{"formula": "TlBO3", "sg": "No. 167", "case": "temperature: 300", "xc": "Boltzmann equation in PET-MAD, on a structure that the potential relaxed and DFT didn't", "mean phonon thermal conductivity κ_ph at 300 K from the Peierls-Boltzmann equation with a learned interatomic potential [W m⁻¹ K⁻¹]": 6.21, "largest principal value of the lattice thermal conductivity tensor at 300 K (machine learning interatomic potential, phonon BTE) [W m⁻¹ K⁻¹]": 6.49, "min. principal κ_L (300 K, BTE, MLIP) [W m⁻¹ K⁻¹]": 6.06, "lattice thermal conductivity anisotropy ratio κ_max/κ_min at 300 K (BTE, machine-learned potential)": 1.07, "MLIP-BTE average κ_lat at 300 K with no isotope scattering [W m⁻¹ K⁻¹]": 6.24, "average phonon linewidth-to-frequency ratio at 300 K from the Boltzmann transport equation with a machine-learned interatomic potential [%]": 2.0}
{"formula": "VO5As", "sg": "No. 85", "case": "temperature: 300", "xc": "Boltzmann equation in PET-MAD, on a structure that the potential relaxed and DFT didn't", "mean phonon thermal conductivity κ_ph at 300 K from the Peierls-Boltzmann equation with a learned interatomic potential [W m⁻¹ K⁻¹]": 7.04, "largest principal value of the lattice thermal conductivity tensor at 300 K (machine learning interatomic potential, phonon BTE) [W m⁻¹ K⁻¹]": 9.68, "min. principal κ_L (300 K, BTE, MLIP) [W m⁻¹ K⁻¹]": 1.77, "lattice thermal conductivity anisotropy ratio κ_max/κ_min at 300 K (BTE, machine-learned potential)": 5.46, "MLIP-BTE average κ_lat at 300 K with no isotope scattering [W m⁻¹ K⁻¹]": 7.06, "average phonon linewidth-to-frequency ratio at 300 K from the Boltzmann transport equation with a machine-learned interatomic potential [%]": 1.8}
{"formula": "CsAgO2", "sg": "Cmcm", "case": "temperature: 300", "xc": "Boltzmann equation in PET-MAD, on a structure that the potential relaxed and DFT didn't", "mean phonon thermal conductivity κ_ph at 300 K from the Peierls-Boltzmann equation with a learned interatomic potential [W m⁻¹ K⁻¹]": 3.40, "largest principal value of the lattice thermal conductivity tensor at 300 K (machine learning interatomic potential, phonon BTE) [W m⁻¹ K⁻¹]": 8.04, "min. principal κ_L (300 K, BTE, MLIP) [W m⁻¹ K⁻¹]": 0.82, "lattice thermal conductivity anisotropy ratio κ_max/κ_min at 300 K (BTE, machine-learned potential)": 9.79, "MLIP-BTE average κ_lat at 300 K with no isotope scattering [W m⁻¹ K⁻¹]": 3.43, "average phonon linewidth-to-frequency ratio at 300 K from the Boltzmann transport equation with a machine-learned interatomic potential [%]": 3.5}
{"formula": "Co2NiSrO6", "sg": "No. 162", "case": "temperature: 300", "xc": "Boltzmann equation in PET-OMat (on a structure that the potential relaxed and DFT didn't)", "mean phonon thermal conductivity κ_ph at 300 K from the Peierls-Boltzmann equation with a learned interatomic potential [W m⁻¹ K⁻¹]": 14.50, "largest principal value of the lattice thermal conductivity tensor at 300 K (machine learning interatomic potential, phonon BTE) [W m⁻¹ K⁻¹]": 19.30, "min. principal κ_L (300 K, BTE, MLIP) [W m⁻¹ K⁻¹]": 4.80, "lattice thermal conductivity anisotropy ratio κ_max/κ_min at 300 K (BTE, machine-learned potential)": 4.01, "MLIP-BTE average κ_lat at 300 K with no isotope scattering [W m⁻¹ K⁻¹]": 14.60, "average phonon linewidth-to-frequency ratio at 300 K from the Boltzmann transport equation with a machine-learned interatomic potential [%]": 1.0}
{"formula": "Li3K2CsSb2", "sg": "No. 166", "case": "temperature: 300", "xc": "Boltzmann equation in PET-MAD, on a structure that the potential relaxed and DFT didn't", "mean phonon thermal conductivity κ_ph at 300 K from the Peierls-Boltzmann equation with a learned interatomic potential [W m⁻¹ K⁻¹]": 1.05, "largest principal value of the lattice thermal conductivity tensor at 300 K (machine learning interatomic potential, phonon BTE) [W m⁻¹ K⁻¹]": 1.18, "min. principal κ_L (300 K, BTE, MLIP) [W m⁻¹ K⁻¹]": 0.80, "lattice thermal conductivity anisotropy ratio κ_max/κ_min at 300 K (BTE, machine-learned potential)": 1.48, "MLIP-BTE average κ_lat at 300 K with no isotope scattering [W m⁻¹ K⁻¹]": 1.10, "average phonon linewidth-to-frequency ratio at 300 K from the Boltzmann transport equation with a machine-learned interatomic potential [%]": 3.5}
{"formula": "ThLa2O4Te", "sg": "No. 123", "case": "temperature: 300", "xc": "Boltzmann equation in PET-MAD, on a structure that the potential relaxed and DFT didn't", "mean phonon thermal conductivity κ_ph at 300 K from the Peierls-Boltzmann equation with a learned interatomic potential [W m⁻¹ K⁻¹]": 7.33, "largest principal value of the lattice thermal conductivity tensor at 300 K (machine learning interatomic potential, phonon BTE) [W m⁻¹ K⁻¹]": 9.00, "min. principal κ_L (300 K, BTE, MLIP) [W m⁻¹ K⁻¹]": 3.98, "lattice thermal conductivity anisotropy ratio κ_max/κ_min at 300 K (BTE, machine-learned potential)": 2.26, "MLIP-BTE average κ_lat at 300 K with no isotope scattering [W m⁻¹ K⁻¹]": 7.48, "average phonon linewidth-to-frequency ratio at 300 K from the Boltzmann transport equation with a machine-learned interatomic potential [%]": 1.9}
{"formula": "LiBiF4", "sg": "I41/a", "case": "temperature: 300", "xc": "Boltzmann equation in PET-MAD, on a structure that the potential relaxed and DFT didn't", "mean phonon thermal conductivity κ_ph at 300 K from the Peierls-Boltzmann equation with a learned interatomic potential [W m⁻¹ K⁻¹]": 1.98, "largest principal value of the lattice thermal conductivity tensor at 300 K (machine learning interatomic potential, phonon BTE) [W m⁻¹ K⁻¹]": 2.14, "min. principal κ_L (300 K, BTE, MLIP) [W m⁻¹ K⁻¹]": 1.90, "lattice thermal conductivity anisotropy ratio κ_max/κ_min at 300 K (BTE, machine-learned potential)": 1.13, "MLIP-BTE average κ_lat at 300 K with no isotope scattering [W m⁻¹ K⁻¹]": 1.98, "average phonon linewidth-to-frequency ratio at 300 K from the Boltzmann transport equation with a machine-learned interatomic potential [%]": 6.1}
{"formula": "TaCs2SbO2", "sg": "No. 36", "case": "temperature: 300", "xc": "Boltzmann equation in PET-MAD, on a structure that the potential relaxed and DFT didn't", "mean phonon thermal conductivity κ_ph at 300 K from the Peierls-Boltzmann equation with a learned interatomic potential [W m⁻¹ K⁻¹]": 0.55, "largest principal value of the lattice thermal conductivity tensor at 300 K (machine learning interatomic potential, phonon BTE) [W m⁻¹ K⁻¹]": 0.57, "min. principal κ_L (300 K, BTE, MLIP) [W m⁻¹ K⁻¹]": 0.50, "lattice thermal conductivity anisotropy ratio κ_max/κ_min at 300 K (BTE, machine-learned potential)": 1.14, "MLIP-BTE average κ_lat at 300 K with no isotope scattering [W m⁻¹ K⁻¹]": 0.55, "average phonon linewidth-to-frequency ratio at 300 K from the Boltzmann transport equation with a machine-learned interatomic potential [%]": 4.8}
{"formula": "La4O4TeSe", "sg": "No. 123", "case": "temperature: 300", "xc": "Boltzmann equation in PET-MAD, on a structure that the potential relaxed and DFT didn't", "mean phonon thermal conductivity κ_ph at 300 K from the Peierls-Boltzmann equation with a learned interatomic potential [W m⁻¹ K⁻¹]": 8.29, "largest principal value of the lattice thermal conductivity tensor at 300 K (machine learning interatomic potential, phonon BTE) [W m⁻¹ K⁻¹]": 10.79, "min. principal κ_L (300 K, BTE, MLIP) [W m⁻¹ K⁻¹]": 3.30, "lattice thermal conductivity anisotropy ratio κ_max/κ_min at 300 K (BTE, machine-learned potential)": 3.27, "MLIP-BTE average κ_lat at 300 K with no isotope scattering [W m⁻¹ K⁻¹]": 8.46, "average phonon linewidth-to-frequency ratio at 300 K from the Boltzmann transport equation with a machine-learned interatomic potential [%]": 1.4}
{"formula": "SnK2As2", "sg": "No. 72", "case": "temperature: 300", "xc": "Boltzmann equation in PET-MAD, on a structure that the potential relaxed and DFT didn't", "mean phonon thermal conductivity κ_ph at 300 K from the Peierls-Boltzmann equation with a learned interatomic potential [W m⁻¹ K⁻¹]": 0.59, "largest principal value of the lattice thermal conductivity tensor at 300 K (machine learning interatomic potential, phonon BTE) [W m⁻¹ K⁻¹]": 0.84, "min. principal κ_L (300 K, BTE, MLIP) [W m⁻¹ K⁻¹]": 0.38, "lattice thermal conductivity anisotropy ratio κ_max/κ_min at 300 K (BTE, machine-learned potential)": 2.21, "MLIP-BTE average κ_lat at 300 K with no isotope scattering [W m⁻¹ K⁻¹]": 0.60, "average phonon linewidth-to-frequency ratio at 300 K from the Boltzmann transport equation with a machine-learned interatomic potential [%]": 7.6}
{"formula": "Be4Pd2Se3S3", "sg": "P-4m2", "case": "temperature: 300", "xc": "Boltzmann equation in PET-MAD, on a structure that the potential relaxed and DFT didn't", "mean phonon thermal conductivity κ_ph at 300 K from the Peierls-Boltzmann equation with a learned interatomic potential [W m⁻¹ K⁻¹]": 15.13, "largest principal value of the lattice thermal conductivity tensor at 300 K (machine learning interatomic potential, phonon BTE) [W m⁻¹ K⁻¹]": 20.54, "min. principal κ_L (300 K, BTE, MLIP) [W m⁻¹ K⁻¹]": 4.30, "lattice thermal conductivity anisotropy ratio κ_max/κ_min at 300 K (BTE, machine-learned potential)": 4.78, "MLIP-BTE average κ_lat at 300 K with no isotope scattering [W m⁻¹ K⁻¹]": 16.30, "average phonon linewidth-to-frequency ratio at 300 K from the Boltzmann transport equation with a machine-learned interatomic potential [%]": 0.5}
{"formula": "KLi2PS4", "sg": "I-42m", "case": "temperature: 300", "xc": "Boltzmann equation in PET-MAD, on a structure that the potential relaxed and DFT didn't", "mean phonon thermal conductivity κ_ph at 300 K from the Peierls-Boltzmann equation with a learned interatomic potential [W m⁻¹ K⁻¹]": 2.91, "largest principal value of the lattice thermal conductivity tensor at 300 K (machine learning interatomic potential, phonon BTE) [W m⁻¹ K⁻¹]": 3.31, "min. principal κ_L (300 K, BTE, MLIP) [W m⁻¹ K⁻¹]": 2.11, "lattice thermal conductivity anisotropy ratio κ_max/κ_min at 300 K (BTE, machine-learned potential)": 1.56, "MLIP-BTE average κ_lat at 300 K with no isotope scattering [W m⁻¹ K⁻¹]": 2.94, "average phonon linewidth-to-frequency ratio at 300 K from the Boltzmann transport equation with a machine-learned interatomic potential [%]": 2.7}
{"formula": "GaAgO2", "sg": "No. 33", "case": "temperature: 300", "xc": "Boltzmann equation in PET-MAD, on a structure that the potential relaxed and DFT didn't", "mean phonon thermal conductivity κ_ph at 300 K from the Peierls-Boltzmann equation with a learned interatomic potential [W m⁻¹ K⁻¹]": 0.91, "largest principal value of the lattice thermal conductivity tensor at 300 K (machine learning interatomic potential, phonon BTE) [W m⁻¹ K⁻¹]": 0.96, "min. principal κ_L (300 K, BTE, MLIP) [W m⁻¹ K⁻¹]": 0.84, "lattice thermal conductivity anisotropy ratio κ_max/κ_min at 300 K (BTE, machine-learned potential)": 1.15, "MLIP-BTE average κ_lat at 300 K with no isotope scattering [W m⁻¹ K⁻¹]": 0.91, "average phonon linewidth-to-frequency ratio at 300 K from the Boltzmann transport equation with a machine-learned interatomic potential [%]": 6.6}
{"formula": "UCs2O4", "sg": "No. 139", "case": "temperature: 300", "xc": "Boltzmann equation in PET-OMat, on a structure that the potential relaxed and DFT didn't", "mean phonon thermal conductivity κ_ph at 300 K from the Peierls-Boltzmann equation with a learned interatomic potential [W m⁻¹ K⁻¹]": 3.14, "largest principal value of the lattice thermal conductivity tensor at 300 K (machine learning interatomic potential, phonon BTE) [W m⁻¹ K⁻¹]": 4.31, "min. principal κ_L (300 K, BTE, MLIP) [W m⁻¹ K⁻¹]": 0.81, "lattice thermal conductivity anisotropy ratio κ_max/κ_min at 300 K (BTE, machine-learned potential)": 5.33, "MLIP-BTE average κ_lat at 300 K with no isotope scattering [W m⁻¹ K⁻¹]": 3.15, "average phonon linewidth-to-frequency ratio at 300 K from the Boltzmann transport equation with a machine-learned interatomic potential [%]": 3.3}
{"formula": "KAgO", "sg": "I4/mmm", "case": "temperature: 300", "xc": "Boltzmann equation in PET-MAD, on a structure that the potential relaxed and DFT didn't", "mean phonon thermal conductivity κ_ph at 300 K from the Peierls-Boltzmann equation with a learned interatomic potential [W m⁻¹ K⁻¹]": 2.48, "largest principal value of the lattice thermal conductivity tensor at 300 K (machine learning interatomic potential, phonon BTE) [W m⁻¹ K⁻¹]": 2.64, "min. principal κ_L (300 K, BTE, MLIP) [W m⁻¹ K⁻¹]": 2.15, "lattice thermal conductivity anisotropy ratio κ_max/κ_min at 300 K (BTE, machine-learned potential)": 1.23, "MLIP-BTE average κ_lat at 300 K with no isotope scattering [W m⁻¹ K⁻¹]": 2.49, "average phonon linewidth-to-frequency ratio at 300 K from the Boltzmann transport equation with a machine-learned interatomic potential [%]": 2.4}
{"formula": "ULu2O6", "sg": "No. 71", "case": "temperature: 300", "xc": "Boltzmann equation in PET-OMat, on a structure that the potential relaxed and DFT didn't", "mean phonon thermal conductivity κ_ph at 300 K from the Peierls-Boltzmann equation with a learned interatomic potential [W m⁻¹ K⁻¹]": 6.37, "largest principal value of the lattice thermal conductivity tensor at 300 K (machine learning interatomic potential, phonon BTE) [W m⁻¹ K⁻¹]": 6.78, "min. principal κ_L (300 K, BTE, MLIP) [W m⁻¹ K⁻¹]": 6.11, "lattice thermal conductivity anisotropy ratio κ_max/κ_min at 300 K (BTE, machine-learned potential)": 1.11, "MLIP-BTE average κ_lat at 300 K with no isotope scattering [W m⁻¹ K⁻¹]": 6.37, "average phonon linewidth-to-frequency ratio at 300 K from the Boltzmann transport equation with a machine-learned interatomic potential [%]": 4.1}
{"formula": "UO2(SeO3)", "sg": "P21/m", "case": "temperature: 300", "xc": "Boltzmann equation in PET-OMat, on a structure that the potential relaxed and DFT didn't", "mean phonon thermal conductivity κ_ph at 300 K from the Peierls-Boltzmann equation with a learned interatomic potential [W m⁻¹ K⁻¹]": 1.52, "largest principal value of the lattice thermal conductivity tensor at 300 K (machine learning interatomic potential, phonon BTE) [W m⁻¹ K⁻¹]": 2.67, "MLIP-BTE average κ_lat at 300 K with no isotope scattering [W m⁻¹ K⁻¹]": 1.53, "average phonon linewidth-to-frequency ratio at 300 K from the Boltzmann transport equation with a machine-learned interatomic potential [%]": 6.1, "relative coherence contribution to the lattice thermal conductivity at 300 K (BTE, machine-learned potential) [%]": 16, "relative weight of the four-phonon channel in the scattering of phonons that carry heat, from MLIP-based Boltzmann transport at 300 K [%]": 20}
{"formula": "TaO2", "sg": "P21/c", "case": "temperature: 300", "xc": "Boltzmann equation in PET-MAD, on a structure that the potential relaxed and DFT didn't", "mean phonon thermal conductivity κ_ph at 300 K from the Peierls-Boltzmann equation with a learned interatomic potential [W m⁻¹ K⁻¹]": 8.95, "largest principal value of the lattice thermal conductivity tensor at 300 K (machine learning interatomic potential, phonon BTE) [W m⁻¹ K⁻¹]": 11.00, "min. principal κ_L (300 K, BTE, MLIP) [W m⁻¹ K⁻¹]": 7.63, "lattice thermal conductivity anisotropy ratio κ_max/κ_min at 300 K (BTE, machine-learned potential)": 1.44, "MLIP-BTE average κ_lat at 300 K with no isotope scattering [W m⁻¹ K⁻¹]": 8.96, "average phonon linewidth-to-frequency ratio at 300 K from the Boltzmann transport equation with a machine-learned interatomic potential [%]": 1.8}
{"formula": "BaSiTe3", "sg": "Pnma", "case": "temperature: 300", "xc": "Boltzmann equation in PET-MAD, on a structure that the potential relaxed and DFT didn't", "mean phonon thermal conductivity κ_ph at 300 K from the Peierls-Boltzmann equation with a learned interatomic potential [W m⁻¹ K⁻¹]": 0.57, "largest principal value of the lattice thermal conductivity tensor at 300 K (machine learning interatomic potential, phonon BTE) [W m⁻¹ K⁻¹]": 0.85, "min. principal κ_L (300 K, BTE, MLIP) [W m⁻¹ K⁻¹]": 0.40, "lattice thermal conductivity anisotropy ratio κ_max/κ_min at 300 K (BTE, machine-learned potential)": 2.14, "MLIP-BTE average κ_lat at 300 K with no isotope scattering [W m⁻¹ K⁻¹]": 0.59, "average phonon linewidth-to-frequency ratio at 300 K from the Boltzmann transport equation with a machine-learned interatomic potential [%]": 5.9}
{"formula": "1T-HfSe2", "sg": "No. 164", "case": "temperature: 300", "xc": "Boltzmann equation in PET-MAD, on a structure that the potential relaxed and DFT didn't", "mean phonon thermal conductivity κ_ph at 300 K from the Peierls-Boltzmann equation with a learned interatomic potential [W m⁻¹ K⁻¹]": 6.11, "largest principal value of the lattice thermal conductivity tensor at 300 K (machine learning interatomic potential, phonon BTE) [W m⁻¹ K⁻¹]": 8.78, "min. principal κ_L (300 K, BTE, MLIP) [W m⁻¹ K⁻¹]": 0.75, "lattice thermal conductivity anisotropy ratio κ_max/κ_min at 300 K (BTE, machine-learned potential)": 11.66, "MLIP-BTE average κ_lat at 300 K with no isotope scattering [W m⁻¹ K⁻¹]": 6.16, "average phonon linewidth-to-frequency ratio at 300 K from the Boltzmann transport equation with a machine-learned interatomic potential [%]": 3.3}
{"formula": "Ti2Os3Sb2", "sg": "R3m", "case": "temperature: 300", "xc": "Boltzmann equation in PET-MAD, on a structure that the potential relaxed and DFT didn't", "mean phonon thermal conductivity κ_ph at 300 K from the Peierls-Boltzmann equation with a learned interatomic potential [W m⁻¹ K⁻¹]": 9.90, "largest principal value of the lattice thermal conductivity tensor at 300 K (machine learning interatomic potential, phonon BTE) [W m⁻¹ K⁻¹]": 10.92, "min. principal κ_L (300 K, BTE, MLIP) [W m⁻¹ K⁻¹]": 7.85, "lattice thermal conductivity anisotropy ratio κ_max/κ_min at 300 K (BTE, machine-learned potential)": 1.39, "MLIP-BTE average κ_lat at 300 K with no isotope scattering [W m⁻¹ K⁻¹]": 10.02, "average phonon linewidth-to-frequency ratio at 300 K from the Boltzmann transport equation with a machine-learned interatomic potential [%]": 0.6}
{"formula": "Sc2SrS4", "sg": "No. 63", "case": "temperature: 300", "xc": "Boltzmann equation in PET-MAD, on a structure that the potential relaxed and DFT didn't", "mean phonon thermal conductivity κ_ph at 300 K from the Peierls-Boltzmann equation with a learned interatomic potential [W m⁻¹ K⁻¹]": 2.85, "largest principal value of the lattice thermal conductivity tensor at 300 K (machine learning interatomic potential, phonon BTE) [W m⁻¹ K⁻¹]": 4.03, "min. principal κ_L (300 K, BTE, MLIP) [W m⁻¹ K⁻¹]": 2.13, "lattice thermal conductivity anisotropy ratio κ_max/κ_min at 300 K (BTE, machine-learned potential)": 1.89, "MLIP-BTE average κ_lat at 300 K with no isotope scattering [W m⁻¹ K⁻¹]": 2.87, "average phonon linewidth-to-frequency ratio at 300 K from the Boltzmann transport equation with a machine-learned interatomic potential [%]": 2.1}
{"formula": "TaAlO4", "sg": "No. 109", "case": "temperature: 300, grain: 20", "xc": "Boltzmann equation in PET-MAD, on a structure that the potential relaxed and DFT didn't", "mean phonon thermal conductivity κ_ph at 300 K from the Peierls-Boltzmann equation with a learned interatomic potential [W m⁻¹ K⁻¹]": 10.51, "largest principal value of the lattice thermal conductivity tensor at 300 K (machine learning interatomic potential, phonon BTE) [W m⁻¹ K⁻¹]": 13.26, "min. principal κ_L (300 K, BTE, MLIP) [W m⁻¹ K⁻¹]": 9.14, "lattice thermal conductivity anisotropy ratio κ_max/κ_min at 300 K (BTE, machine-learned potential)": 1.45, "MLIP-BTE average κ_lat at 300 K with no isotope scattering [W m⁻¹ K⁻¹]": 10.52, "average phonon linewidth-to-frequency ratio at 300 K from the Boltzmann transport equation with a machine-learned interatomic potential [%]": 1.9, "lab value": "TaAlO4 (C2/m): thermal conductivity = 3.9 W/(m K) (polycrystal, 94.5% dense, 298 K, laser flash with DSC heat capacity)"}
{"formula": "Rh2S3", "sg": "R-3", "case": "temperature: 300", "xc": "Boltzmann equation in PET-MAD, on a structure that the potential relaxed and DFT didn't", "mean phonon thermal conductivity κ_ph at 300 K from the Peierls-Boltzmann equation with a learned interatomic potential [W m⁻¹ K⁻¹]": 6.31, "largest principal value of the lattice thermal conductivity tensor at 300 K (machine learning interatomic potential, phonon BTE) [W m⁻¹ K⁻¹]": 8.09, "min. principal κ_L (300 K, BTE, MLIP) [W m⁻¹ K⁻¹]": 2.74, "lattice thermal conductivity anisotropy ratio κ_max/κ_min at 300 K (BTE, machine-learned potential)": 2.95, "MLIP-BTE average κ_lat at 300 K with no isotope scattering [W m⁻¹ K⁻¹]": 6.32, "average phonon linewidth-to-frequency ratio at 300 K from the Boltzmann transport equation with a machine-learned interatomic potential [%]": 1.4}
{"formula": "Rh2NaKO4", "sg": "No. 10", "case": "temperature: 300", "xc": "Boltzmann equation in PET-MAD (on a structure that the potential relaxed and DFT didn't)", "mean phonon thermal conductivity κ_ph at 300 K from the Peierls-Boltzmann equation with a learned interatomic potential [W m⁻¹ K⁻¹]": 14.90, "largest principal value of the lattice thermal conductivity tensor at 300 K (machine learning interatomic potential, phonon BTE) [W m⁻¹ K⁻¹]": 21.20, "min. principal κ_L (300 K, BTE, MLIP) [W m⁻¹ K⁻¹]": 5.50, "lattice thermal conductivity anisotropy ratio κ_max/κ_min at 300 K (BTE, machine-learned potential)": 3.90, "MLIP-BTE average κ_lat at 300 K with no isotope scattering [W m⁻¹ K⁻¹]": 15.00, "average phonon linewidth-to-frequency ratio at 300 K from the Boltzmann transport equation with a machine-learned interatomic potential [%]": 1.2}
{"formula": "WMgBa2O6", "sg": "No. 225", "case": "temperature: 300", "xc": "Boltzmann equation in PET-OMAD, on a structure that the potential relaxed and DFT didn't", "mean phonon thermal conductivity κ_ph at 300 K from the Peierls-Boltzmann equation with a learned interatomic potential [W m⁻¹ K⁻¹]": 6.28, "largest principal value of the lattice thermal conductivity tensor at 300 K (machine learning interatomic potential, phonon BTE) [W m⁻¹ K⁻¹]": 6.28, "min. principal κ_L (300 K, BTE, MLIP) [W m⁻¹ K⁻¹]": 6.28, "lattice thermal conductivity anisotropy ratio κ_max/κ_min at 300 K (BTE, machine-learned potential)": 1.00, "MLIP-BTE average κ_lat at 300 K with no isotope scattering [W m⁻¹ K⁻¹]": 6.36, "average phonon linewidth-to-frequency ratio at 300 K from the Boltzmann transport equation with a machine-learned interatomic potential [%]": 1.8}
{"formula": "ZnRhIrO4", "sg": "Imma", "case": "temperature: 300", "xc": "Boltzmann equation in PET-MAD, on a structure that the potential relaxed and DFT didn't", "mean phonon thermal conductivity κ_ph at 300 K from the Peierls-Boltzmann equation with a learned interatomic potential [W m⁻¹ K⁻¹]": 34.99, "largest principal value of the lattice thermal conductivity tensor at 300 K (machine learning interatomic potential, phonon BTE) [W m⁻¹ K⁻¹]": 36.62, "min. principal κ_L (300 K, BTE, MLIP) [W m⁻¹ K⁻¹]": 32.77, "lattice thermal conductivity anisotropy ratio κ_max/κ_min at 300 K (BTE, machine-learned potential)": 1.12, "MLIP-BTE average κ_lat at 300 K with no isotope scattering [W m⁻¹ K⁻¹]": 36.41, "average phonon linewidth-to-frequency ratio at 300 K from the Boltzmann transport equation with a machine-learned interatomic potential [%]": 0.4}
{"formula": "BiSr2PO6", "sg": "No. 36", "case": "temperature: 300", "xc": "Boltzmann equation in PET-MAD, on a structure that the potential relaxed and DFT didn't", "mean phonon thermal conductivity κ_ph at 300 K from the Peierls-Boltzmann equation with a learned interatomic potential [W m⁻¹ K⁻¹]": 1.59, "largest principal value of the lattice thermal conductivity tensor at 300 K (machine learning interatomic potential, phonon BTE) [W m⁻¹ K⁻¹]": 2.85, "min. principal κ_L (300 K, BTE, MLIP) [W m⁻¹ K⁻¹]": 0.72, "lattice thermal conductivity anisotropy ratio κ_max/κ_min at 300 K (BTE, machine-learned potential)": 3.95, "MLIP-BTE average κ_lat at 300 K with no isotope scattering [W m⁻¹ K⁻¹]": 1.59, "average phonon linewidth-to-frequency ratio at 300 K from the Boltzmann transport equation with a machine-learned interatomic potential [%]": 3.9}
{"formula": "wolframite-type ScTaO4", "sg": "P2/c", "case": "temperature: 300", "xc": "Boltzmann equation in PET-MAD, on a structure that the potential relaxed and DFT didn't", "mean phonon thermal conductivity κ_ph at 300 K from the Peierls-Boltzmann equation with a learned interatomic potential [W m⁻¹ K⁻¹]": 8.63, "largest principal value of the lattice thermal conductivity tensor at 300 K (machine learning interatomic potential, phonon BTE) [W m⁻¹ K⁻¹]": 11.25, "min. principal κ_L (300 K, BTE, MLIP) [W m⁻¹ K⁻¹]": 5.76, "lattice thermal conductivity anisotropy ratio κ_max/κ_min at 300 K (BTE, machine-learned potential)": 1.95, "MLIP-BTE average κ_lat at 300 K with no isotope scattering [W m⁻¹ K⁻¹]": 8.64, "average phonon linewidth-to-frequency ratio at 300 K from the Boltzmann transport equation with a machine-learned interatomic potential [%]": 1.8}
{"formula": "Cu2Si2Te5", "sg": "Imm2", "case": "temperature: 300, grain: 50", "xc": "Boltzmann equation in PET-MAD (on a structure that the potential relaxed and DFT didn't)", "mean phonon thermal conductivity κ_ph at 300 K from the Peierls-Boltzmann equation with a learned interatomic potential [W m⁻¹ K⁻¹]": 5.50, "largest principal value of the lattice thermal conductivity tensor at 300 K (machine learning interatomic potential, phonon BTE) [W m⁻¹ K⁻¹]": 8.10, "min. principal κ_L (300 K, BTE, MLIP) [W m⁻¹ K⁻¹]": 4.20, "lattice thermal conductivity anisotropy ratio κ_max/κ_min at 300 K (BTE, machine-learned potential)": 1.93, "MLIP-BTE average κ_lat at 300 K with no isotope scattering [W m⁻¹ K⁻¹]": 5.70, "average phonon linewidth-to-frequency ratio at 300 K from the Boltzmann transport equation with a machine-learned interatomic potential [%]": 1.1}
{"formula": "K2Ni3Te4", "sg": "Fddd", "case": "temperature: 300", "xc": "Boltzmann equation in PET-OMat, on a structure that the potential relaxed and DFT didn't", "mean phonon thermal conductivity κ_ph at 300 K from the Peierls-Boltzmann equation with a learned interatomic potential [W m⁻¹ K⁻¹]": 0.52, "largest principal value of the lattice thermal conductivity tensor at 300 K (machine learning interatomic potential, phonon BTE) [W m⁻¹ K⁻¹]": 0.67, "min. principal κ_L (300 K, BTE, MLIP) [W m⁻¹ K⁻¹]": 0.25, "lattice thermal conductivity anisotropy ratio κ_max/κ_min at 300 K (BTE, machine-learned potential)": 2.72, "MLIP-BTE average κ_lat at 300 K with no isotope scattering [W m⁻¹ K⁻¹]": 0.53, "average phonon linewidth-to-frequency ratio at 300 K from the Boltzmann transport equation with a machine-learned interatomic potential [%]": 4.8}
{"formula": "SrTeS3", "sg": "No. 198", "case": "temperature: 300", "xc": "Boltzmann equation in PET-MAD, on a structure that the potential relaxed and DFT didn't", "mean phonon thermal conductivity κ_ph at 300 K from the Peierls-Boltzmann equation with a learned interatomic potential [W m⁻¹ K⁻¹]": 0.90, "largest principal value of the lattice thermal conductivity tensor at 300 K (machine learning interatomic potential, phonon BTE) [W m⁻¹ K⁻¹]": 0.90, "min. principal κ_L (300 K, BTE, MLIP) [W m⁻¹ K⁻¹]": 0.90, "lattice thermal conductivity anisotropy ratio κ_max/κ_min at 300 K (BTE, machine-learned potential)": 1.00, "MLIP-BTE average κ_lat at 300 K with no isotope scattering [W m⁻¹ K⁻¹]": 0.90, "average phonon linewidth-to-frequency ratio at 300 K from the Boltzmann transport equation with a machine-learned interatomic potential [%]": 3.4}